| crystal | symmetry | lab value | method | magnetic moment [μB/atom] |
|---|---|---|---|---|
| Ag1 F4 Pd1 | P2$_1$/c | - | r2SCAN | 0.00 |
| LaMn2Si2 | I4/mmm | net moment 0.688 μB/atom (give or take 0.08, the ferromagnetic component of a canted order, at 3 K, by neutron diffraction, on a powder) | r2SCAN | 0.00 |